Simulation summary

In3Te (indium telluride) in Imm2 / PET-OMAD-S (machine-learned potential) / volume 27.9 Å3/atom
Sn3Ge4Si3 in Imm2 / HSE06 / volume 25.3 Å3/atom
TaWIrNi5 intermetallic in Amm2 / MACE-MPA-0 (machine-learned potential) / volume 12.6 Å3/atom
Sc2Bi2TeSe in P4mm, +2% biaxial strain in the (100) plane / PBEsol / volume 25.8 Å3/atom
Hf2MnCo3 intermetallic in P63/mmc / PBEsol (remark: not the ground state) / volume 13.0 Å3/atom
CdZr3O (cadmium zirconium oxide) in Cmcm / r²SCAN+D3(BJ)-ATM / volume 18.1 Å3/atom
MoWIr4In2 intermetallic in P4/mmm / PET-OMat-S (machine-learned potential) / volume 16.1 Å3/atom
CrGeO3 in Pmma, spins ferromagnetic / rVV10 / volume 12.4 Å3/atom
Hf2RhHg3 in P4mm / PET-MAD-S 1.6 (machine-learned potential) / volume 19.9 Å3/atom
Mg2NiSe4 (magnesium nickel selenide) in Imma / BEEF-vdW / volume 22.9 Å3/atom
NaInTe (sodium indium telluride) in Cmcm / PET-OMat-S (machine-learned potential) / volume 33.1 Å3/atom
β-cristobalite-type germanium dioxide in I-42d / r2SCAN / volume 16.0 Å3/atom [expt.: GeO2 (P42/mnm): volume 9.22 Å³/atom (diffraction)]
Cu2AlBSe4 in Ama2 / PBEsol / volume 19.0 Å3/atom
Mn2Zn5Ga intermetallic in Pbam / r2SCAN / volume 13.8 Å3/atom
beta′-molybdenum trioxide / PBEsol / volume 13.6 Å3/atom [expt.: volume 13.34 Å³/atom (diffraction)]
MoTe2 in P63mc / rev-vdW-DF2 / volume 24.9 Å3/atom [expt.: MoTe2 (P63/mmc): volume 24.96 Å³/atom (diffraction)]